Calculated properties

According to r2SCAN+D3(BJ), C4H10Cl2N10Zn [C2/c, no. 15] ((001) biaxial strain, ε = +2.4%) has a V/N of 11.1 Å³/atom. When unstrained C4H10Cl2N10Zn (C2/c) is measured, the volume is 11.06 Å³/atom (120 K, diffraction).